Simulation summary

Crystal; Space group; Case; experiment; Theory; Result
GdAu; Pmma; -; -; r2SCAN; "maximum local magnetic moment 7.18 Bohr magnetons; μ0M 0.00 T; absolute value of the spin polarization at EF 0.0 %; E(lowest non-FM order) − E(FM) -32 meV per magnetic atom"
tetragonal FeF₂; I4̄2d; -; "FeF2 (P42/mnm): ordered moment = 4 μB (for Fe, 23 K); FeF2 (amorphous): saturation moment per atom = 1.3 μB (film, approximate; saturated at high field, below 21 K, magnetization)"; r²SCAN+U; "maximum local magnetic moment 3.36 Bohr magnetons; μ0M 0.00 T; E(lowest non-FM order) − E(FM) -19 meV per magnetic atom"
monoclinic Sr₄HgO₅; C2; -; -; HSE06; computed electronic band gap 3.31 eV
triclinic AuGaCl₄; P1̄; -; -; rev-vdW-DF2; computed min. direct gap 2.61 eV
tetragonal LiTaNi₂Sb₂; I4̄2d; -; -; r2SCAN; high-frequency dielectric constant ε∞ (r2SCAN) 18.34
tetragonal BiMgO₂I; P4mm; -; -; G0W0 from r²SCAN (with r²SCAN's spin-orbit coupling added); "computed smallest direct gap from G0W0 with spin-orbit coupling 3.32 eV; computed Eg,dir − Eg (G0W0+SOC) 0.22 eV"
Mg2NiO2(BO3); Pbam; -; -; r²SCAN+U; "crystal density 3.99 g cm⁻³; formation energy with respect to competing phases -5 meV/atom"
rhombohedral Cu₂TaNbO₆; R3̄; -; -; HSE06; computed min. direct gap 1.73 eV
monoclinic KLaGeS₄; P2₁; -; band gap = 3.34 eV; r²SCAN+rVV10; computed electronic band gap 2.73 eV
monoclinic KAuBr₄; P2₁/c; -; -; r²SCAN+rVV10; V/N 31.1 Å³ per atom
Ba2AcTaO6; C2/m; -; -; G0W0 with the Bethe-Salpeter equation (from r²SCAN); "energy of the lowest-lying direct excitonic state at the G₀W₀+BSE level 5.10 eV; computed binding energy of the exciton associated with the optical gap 0.64 eV"
tetragonal MgZrAu₂Sn₂; I4̄2d; -; -; PBE; "crystal density 8.98 g cm⁻³; formation energy with respect to competing phases -10 meV/atom; energy of cohesion 3.85 eV per atom"
tetragonal Mn₂SiO₄; I4̄2d; double counting: following, kelvin: 600; -; PBEsol+DMFT at 600 K, paramagnetic; "Eg (DMFT, paramagnetic) 4.1 eV; largest persistent on-site moment along one axis in the paramagnetic DMFT solution 4.8 Bohr magnetons; maximum instantaneous local moment along a single axis (DMFT) 4.86 Bohr magnetons"
cubic LiTiRuSb; F4̄3m; -; -; r2SCAN; computed electronic band gap 1.14 eV
cubic YAgTe₂; Fd3̄m; -; -; r²SCAN+rVV10; total magnetic moment per atom 0.00 μ_B/atom
CoV2O6; I4/mmm; -; -; r²SCAN+U; computed min. direct gap 2.45 eV
orthorhombic Na₂H(BH₄); Pmc2₁; -; -; LDA; crystal density 1.23 g cm⁻³
Ti2SF; P63/mmc; -; -; PBE; "crystal density 4.42 g cm⁻³; formation energy with respect to competing phases 527 meV/atom; energy of cohesion 5.08 eV per atom; total density of states (TDOS) at EF 0.79 per eV per atom"
orthorhombic Na₂BeO₂; Ibam; -; -; PBE; total magnetic moment per atom 0.00 μ_B/atom
rock-salt ZnS; Fm-3m; -; ZnS (zincblende, F-43m): band gap = 3.68 eV (300 K); HSE06; computed electronic band gap 0.73 eV
monoclinic PtTeCl; C2/m; -; -; HSE06; computed electronic band gap 1.76 eV
rhombohedral Cu₂SnS₄; R3̄m; -; -; PBE; total magnetic moment per atom 0.00 μ_B/atom
Ta5Ni2C3; I4/mmm; -; -; r2SCAN; total magnetic moment per atom 0.00 μ_B/atom
orthorhombic LaPtAu; Pnma; -; -; r2SCAN; computed electronic band gap 0.00 eV
tetragonal UPS; I4mm; -; -; PBE; "crystal density 8.83 g cm⁻³; formation energy with respect to competing phases -58 meV/atom; energy of cohesion 5.46 eV per atom; total density of states (TDOS) at EF 1.83 per eV per atom"
cubic Tl₆PtI₄; Im3̄m; -; -; r²SCAN+rVV10; computed min. direct gap 1.10 eV
tetragonal W₂P; P4/nmm; -; -; PBE; "crystal density 14.84 g cm⁻³; formation energy with respect to competing phases 129 meV/atom; energy of cohesion 6.90 eV per atom; total density of states (TDOS) at EF 0.45 per eV per atom"
orthorhombic BaAlBO₄; Pna2₁; -; -; G0W0 from r²SCAN (with r²SCAN's spin-orbit coupling added); "computed smallest direct gap from G0W0 with spin-orbit coupling 7.20 eV; computed Eg,dir − Eg (G0W0+SOC) 0.00 eV"
KPaUO6; P4/nmm; -; -; r²SCAN+U; ΔEf -3.34 eV per atom
RaCd2P2; I4/mmm; -; -; HSE06; computed electronic band gap 0.91 eV
rhombohedral Rb₂AcUSe₄; R3̄m; -; -; PBE; "maximum local magnetic moment 2.62 Bohr magnetons; μ0M 0.13 T; absolute value of the spin polarization at EF 100 %; E(lowest non-FM order) − E(FM) 0.0 meV per magnetic atom"
KSbO2; C2/c; -; -; DD-r²SCANH with spin-orbit coupling; computed electronic band gap 4.04 eV